When a Bi-for-Ga substitution in alpha-Ga2O3 (1 out of 16) is calculated with HSE06, the lattice constant a is 5.058 Å, the lattice constant c is 13.55 Å, the mean distance from the doped site to its 6 nearest neighbours is 2.281 Å and the change in volume per atom is 3.915 %.

We ran r2SCAN on a Si-for-As substitution in calcium manganese arsenide CaMn2As2 in P-3m1 (1 out of 12) and found that its lattice constant a is 4.200 Å, its lattice constant c is 7.008 Å, its mean distance from the doped site to its 4 nearest neighbours is 2.504 Å and its change in volume per atom is -0.575 %.

When Sn substituting for Sb (site 4 of 4) in In7As3Sb4 in R3m (25% Sn) is calculated with r2SCAN, the lattice constant a is 4.468 Å, the lattice constant c is 78.38 Å, the mean distance from the doped site to its 4 nearest neighbours is 2.844 Å and the change in volume per atom is -0.186 %.

When a Cd-for-Cu substitution in magnesium copper indium sulfide Mg2CuInS4 in I-42m (1 out of 4) is calculated with r2SCAN, the lattice constant a is 5.685 Å, the lattice constant c is 11.22 Å, the mean distance from the doped site to its 4 nearest neighbours is 2.544 Å and the change in volume per atom is 3.273 %.

When a Sb-for-Bi substitution in potassium lithium bismuth oxide KLi6BiO6 in R-3m (1 out of 4) is calculated with r2SCAN, the lattice constant a is 8.352 Å, the lattice constant c is 7.245 Å, the mean distance from the doped site to its 6 nearest neighbours is 2.022 Å and the change in volume per atom is -1.533 %.

When a Re-for-Ca substitution in calcium tantalum oxide Ca2Ta2O7 in Fd-3m (1 out of 8) is calculated with HSE06, the lattice constant a is 10.44 Å, the mean distance from the doped site to its 2 nearest neighbours is 2.048 Å and the change in volume per atom is 0.240 %.

When Y2C3N6 in R-3c is calculated with r2SCAN, the lattice constant a is 6.452 Å and the lattice constant c is 29.73 Å.

When In substituting for Ti (site 1 of 2) in NbWTi2O8 in Pmmm (1 in 6) is calculated with r2SCAN, the lattice constant a is 2.956 Å, the lattice constant b is 6.654 Å, the lattice constant c is 6.842 Å, the mean distance from the doped site to its 6 nearest neighbours is 2.149 Å and the change in volume per atom is 1.900 %.

We ran r2SCAN on the copper silicide Cu3Si in Pm-3m and found that its lattice constant a is 3.597 Å, its density is 7.801 g/cm³, its mean distance to the nearest neighbour is 2.544 Å and its shortest distance between two atoms is 2.544 Å.

We ran r2SCAN+D3(BJ) on an As-for-Se substitution (site 3 of 4) in ordered Hf0.75Ti0.25Se2 in P2/m (dopant: As, 6.25%) and found that its lattice constant a is 8.847 Å, its lattice constant b is 3.694 Å, its lattice constant c is 8.823 Å, its mean distance from the doped site to its 3 nearest neighbours is 2.639 Å and its change in volume per atom is -1.784 %.

When a Na-for-Sr substitution in intermetallic SrYIr4 in F-43m (1 out of 4) is calculated with r2SCAN, the lattice constant a is 7.581 Å, the mean distance from the doped site to its 16 nearest neighbours is 3.086 Å and the change in volume per atom is -1.254 %.

We ran r2SCAN on a Cl-for-O substitution in lanthanum bismuth oxide La2BiO2 in I4/mmm (1 out of 10) and found that its lattice constant a is 4.141 Å, its lattice constant c is 14.09 Å, its mean distance from the doped site to its 4 nearest neighbours is 2.724 Å and its change in volume per atom is 2.149 %.

When a Nb-for-Ti substitution in hafnium titanium vanadium germanide HfTiV2Ge2 in I4mm (1 out of 5) is calculated with r2SCAN, the lattice constant a is 3.654 Å, the lattice constant c is 14.18 Å, the mean distance from the doped site to its 5 nearest neighbours is 2.699 Å and the change in volume per atom is 0.119 %.

When intermetallic Pd3Au4AgSn8 in P-3m1 is calculated with r2SCAN, the lattice constant a is 4.219 Å and the lattice constant c is 22.54 Å.

When a Ga-for-In substitution in barium copper indium sulfide BaCu2InS4 in I-42m (1 out of 4) is calculated with r2SCAN, the lattice constant a is 6.504 Å, the mean distance from the doped site to its 4 nearest neighbours is 2.297 Å and the change in volume per atom is -1.303 %.

We ran PBEsol on a Ge-for-Al substitution (next to 6 Al, 3 Co, 4 Ir and 1 Rh) in intermetallic Ir2RhCoAl4 in R-3m (1 out of 16) and found that its lattice constant a is 4.176 Å, its lattice constant c is 20.50 Å, its mean distance from the doped site to its 14 nearest neighbours is 2.718 Å and its change in volume per atom is 0.371 %.

We ran PBEsol on a (100)-oriented film of intermetallic TiIrAu (approximately 13 Å thick, indexed in the unit cell of the ordered structure) and found that its lattice constant a is 2.901 Å, its lattice constant b is 7.355 Å, its mean distance to the nearest neighbour is 2.634 Å and its height between the outermost atoms is 11.61 Å.

When MgTl2ZnF6 in Fm-3m is calculated with r2SCAN, the lattice constant a is 8.200 Å.

We ran r2SCAN on ordered LiCl0.5Br0.5 in P-4m2 and found that its lattice constant a is 3.996 Å and its lattice constant c is 5.616 Å.

We ran r2SCAN on a Te-for-P substitution (site 1 of 2) in Al5P2As2Sb in Cm (1 out of 10) and found that its lattice constant a is 13.38 Å, its lattice constant b is 4.051 Å, its lattice constant c is 9.896 Å, its mean distance from the doped site to its 4 nearest neighbours is 2.704 Å and its change in volume per atom is 1.206 %.

We ran r2SCAN+rVV10 on a vanadium-for-Ti substitution in tin titanium oxide SnTiO3 in P-1 (1 out of 6) and found that its lattice constant a is 5.033 Å, its lattice constant b is 5.051 Å, its lattice constant c is 7.433 Å, its mean distance from the doped site to its 6 nearest neighbours is 1.930 Å and its change in volume per atom is -0.620 %.

When Pd at a substitutional site in bcc V (1 out of 32) is calculated with r2SCAN, the lattice constant a is 2.984 Å, the mean distance from the doped site to its 8 nearest neighbours is 2.641 Å and the change in volume per atom is 0.165 %.

When the zirconium iron silicide Zr3FeSi3 in C2/m is calculated with PBEsol, the lattice constant a is 9.853 Å, the lattice constant b is 3.831 Å and the lattice constant c is 12.79 Å.

We ran r2SCAN on a Zn-for-Pd substitution (site 2 of 3) in intermetallic Hf4RhPd3 in Pm (1 out of 12) and found that its lattice constant a is 5.423 Å, its lattice constant b is 4.399 Å, its lattice constant c is 6.123 Å, its mean distance from the doped site to its 11 nearest neighbours is 2.888 Å and its change in volume per atom is -0.132 %.

When Ge substituting for Al in La2ScAlO6 in P21/c (1 in 4) is calculated with r2SCAN, the lattice constant a is 5.579 Å, the lattice constant b is 5.588 Å, the lattice constant c is 9.650 Å, the mean distance from the doped site to its 6 nearest neighbours is 1.992 Å and the change in volume per atom is 1.762 %.

When Co2As2O7 in P1 is calculated with PBEsol (remark: not the ground state), the lattice constant a is 4.833 Å, the lattice constant b is 5.287 Å and the lattice constant c is 5.302 Å.

We ran r2SCAN on a Cu-for-Au substitution (8-fold site) in intermetallic Ba3Au8Sn3 in C2/m (dopant: Cu, 4.17%) and found that its lattice constant a is 17.74 Å, its lattice constant b is 4.670 Å, its lattice constant c is 10.06 Å, its mean distance from the doped site to its 8 nearest neighbours is 2.899 Å and its change in volume per atom is -0.367 %.

When Rh substituting for Pt in PtSe2 in R-3m (1 in 8) is calculated with r2SCAN+rVV10, the lattice constant a is 3.714 Å, the lattice constant c is 32.17 Å, the mean distance from the doped site to its 6 nearest neighbours is 2.487 Å and the change in volume per atom is -2.834 %.

When an Ir-for-Si substitution (site 2 of 2) in coesite (SiO2) in C2/c (1 out of 8) is calculated with HSE06, the lattice constant a is 7.565 Å, the lattice constant b is 12.00 Å, the lattice constant c is 7.178 Å, the mean distance from the doped site to its 4 nearest neighbours is 1.904 Å and the change in volume per atom is 0.934 %.

When a P-for-Se substitution (site 5 of 6) in Cd2Zn2Se3Te in Pm (1 out of 12) is calculated with r2SCAN, the lattice constant a is 7.290 Å, the lattice constant b is 4.212 Å, the lattice constant c is 13.99 Å, the mean distance from the doped site to its 4 nearest neighbours is 2.463 Å and the change in volume per atom is -1.050 %.

Measurements on KZn2BO3Br2 (R32) find a = 4.962, c = 28.199 Å (293 K, X-ray diffraction). We ran HSE06 on KZn2BO3Br2 in R32 and found that its lattice constant a is 4.976 Å and its lattice constant c is 28.75 Å.

We ran r2SCAN on a Mn-for-W substitution (6-fold site) in zirconium tungsten aluminum carbide Zr3W3Al2C4 in P-3m1 (1 out of 12) and found that its lattice constant a is 3.148 Å, its lattice constant c is 19.19 Å, its mean distance from the doped site to its 6 nearest neighbours is 2.156 Å and its change in volume per atom is -0.125 %.